DFT results

- Ga3P2N (space group I-4m2): DFT-PBEsol crystallographic density Dx 4.687 g cm⁻³, mean nearest-neighbour (NN) spacing 2.186 Å, lattice parameter a 3.644 Å, c 15.21 Å, average N-site bond length (4 nearest neighbors) 2.068 Å
- GaSb (gallium(III) antimonide), at p = 2 GPa: PBE+D3(BJ) volume 27.8 Å³ per atom
- Al2InN3 (space group P-3m1, #164): DFT-PBEsol lowest zone-center optical phonon frequency (negative if imaginary) 154.8 1/cm, mean high-frequency relative permittivity 6.583, average κL at 300 K 14.35 W/m-K, κL perpendicular to c at 300 K 15.26 W/m-K, κL,c(300 K) 12.52 W/m-K, κl,avg (300 K, no isotope scattering) 14.36 W/m-K
- rock-salt NaCl (space group Fm-3m): PET-OMAD-S (machine-learned potential) longitudinal wave velocity of the polycrystalline aggregate 4.558 km/s, isotropic aggregate VS 2.642 km/s, Debye temperature from elastic constants 311.1 K; vs experiment: longitudinal speed of sound 4.5 km/s (halite, isotropic polycrystal average), transverse speed of sound 2.605 km/s (rock salt, 297 K, Hill average from single-crystal constants, resonance), Debye temperature 281 K (representative value)
- KBa3 (space group Fm-3m, #225): DFT-PBEsol density of states within about 0.4 eV of the Fermi energy 1.581 states/eV per atom, modulus of rigidity (Hill average) 2.57 GPa, VRH Young's modulus 6.89 GPa, highest Γ-point phonon frequency of the simulation cell 90.92 1/cm, mixing enthalpy (reference states: K and Ba, both in space group Im-3m) 126.5 meV/atom, polycrystalline Poisson's ratio ν (Hill average) 0.341
- ZrTaC2 (space group P4/mmm, #123): DFT (LDA) formation energy -0.84 eV per atom
- fcc Ca (space group Fm-3m), at 6 GPa: DFT-PBEsol volume 32.0 Å³ per atom; vs experiment: Ca (Fm-3m) at ambient pressure: volume 43.93 Å³/atom (298 K, diffraction)
- ordered Hf0.25Zr0.5Ti0.25N (space group I-4m2, #119): SevenNet-l3i5 (machine-learned potential) formation energy -1.71 eV per atom
- ordered Li2Se0.5S0.5 (space group R-3m, #166), (1+1) SL: DFT-PBEsol static dielectric constant 7.7
- LuTl3 (space group Pm-3m, #221): PW91 volume 27.0 Å³ per atom; vs experiment: volume 24.94 Å³/atom (diffraction)
- rock salt titanium(IV) carbide (space group Fm-3m, #225), at p = 9 GPa: DFT-PBEsol intrinsic resistivity at 300 K 10.9 micro-ohm cm; vs experiment: TiC (face-centred cubic, Fm-3m) at ambient pressure: resistivity 68 μΩ cm (298 K)
- brucite MgH2O2 (space group P-3m1): r2SCAN+D3(BJ) lattice parameter a 3.118 Å, c 4.574 Å, crystallographic density Dx 2.515 g cm⁻³, mean nearest-neighbour (NN) spacing 1.186 Å, shortest H–X distance (X in the first shell) 0.963 Å, longest H–X distance (X = first-shell neighbor) 0.963 Å; vs experiment: a = 3.13, c = 4.74 Å (brucite), density 2.4 g/cm³ (brucite, synthetic)
- rock salt yttrium monoselenide (space group Fm-3m, #225): DFT-PBE volume 24.0 Å³ per atom; vs experiment: volume 23.19 Å³/atom (diffraction)
- RbN3 (space group P4/mmm), at 8 GPa: PBE0 calculated Eg (direct) 5.778 eV
- TaRhRu2 (space group P4/mmm): DFT-r2SCAN density of states within about 0.2 eV of the Fermi energy 0.919 states/eV per atom, average electron speed at the Fermi level 4.853 10⁵ m/s, modulus of rigidity (Hill average) 146.6 GPa, VRH Young's modulus 377.3 GPa, elastic tensor component C11 418.7 GPa, elastic tensor component C12 235.1 GPa
- Li2AgSn (space group F-43m, #216): DFT-PBEsol volume 17.0 Å³ per atom; vs experiment: volume 17.58 Å³/atom (diffraction)